First-principles data

crystal  symmetry  case  theory  remark  volume [Å³/atom]  lab value
triclinic PdSe2Br2Cl4  P-1  at 4 GPa  rVV10  -  23.8  -
NbRuO4  Cmmm  -  r2SCAN  -  11.2  -
monoclinic Sr4HfPbO8  P2/m  -  HSE06  -  15.2  -
tetragonal Cu2GaBS4  I-4  +4.5% strain applied along the [100] axis  r2SCAN+SOC  -  16.5  -
monoclinic Cs3RbAu2As2  Pm  -  r2SCAN  -  36.2  -
orthorhombic Re2S2TeSe  Imm2  -  LAK  -  21.2  -
orthorhombic In2B2N3As  Pmm2  -  PET-OMat-S (machine-learned potential)  -  13.9  -
monoclinic GeSbTe3  P21/m  -  r2SCAN+rVV10  -  30.3  -
alpha-GaTe  -  -  PET-OMat-S+D3(BJ) (machine-learned potential)  -  29.8  volume 29.94 Å³/atom (diffraction)
BaLuO6Br  P312  at 9 GPa  LDA  -  13.7  -
PtPdSi  F-43m  -  HSEsol  -  14.9  -
Zr4InO2S  P-6m2  -  LDA  -  15.2  -
tetragonal CdInAlSe4  I-4  -  BLYP  -  30.6  -
tetragonal SrRhGa3  I4mm  -  PBEsol  -  19.8  -
ZrSe3  P21/m  +2% uniaxial strain along [010]  r2SCAN+D3(BJ)  -  24.2  unstrained ZrSe3 (P21/m): volume 23.89 Å³/atom (diffraction)
rhombohedral Sc4GaN5  R-3m  -  CAM-B3LYP  -  10.9  -
rhombohedral LuTiN2  R-3m  -  r2SCAN  -  11.2  -
CsLaS2  R-3m  -  BLYP  -  35.0  -
monoclinic BaCd2C3N6  C2/m  -  PET-MAD-S 1.6 (machine-learned potential)  -  15.1  -
hexagonal KAcTe2  P63/mmc  -  PBEsol  -  40.2  -
Cs2MoF5  P4/mmm  -  PBEsol  not the ground state  22.4  -
BeMn3Te4  Cm  -  r2SCAN  -  29.1  -
cubic V3P  Pm-3n  -  PBEsol  -  11.9  -
Mg2HgSTe2  Imm2  -  r2SCAN  -  30.5  -
rhombohedral Pb3SnO6  R-3  +1% strain applied along the [11-20] axis  r2SCAN+rVV10  -  14.3  -
rhombohedral Cd2In3GaO8  R-3m  -  PET-OMAD-S (machine-learned potential)  -  13.3  -
rhombohedral BeMg2Zn2Te5  R3m  -1.2% strain applied along the [1-100] axis  r2SCAN  -  29.2  -
tetragonal CdHg2MgTe4  I-4  -  HSE06  -  34.9  -
orthorhombic TiCrSn2O8  Immm  -  r2SCAN  -  11.0  -
rhombohedral BaHfSb2  R-3m  -  PBEsol  -  30.8  -
ZrGe  Fm-3m  -  r2SCAN  -  20.5  -
In3AlAs3Sb  R3m  -  HSE06  -  28.6  -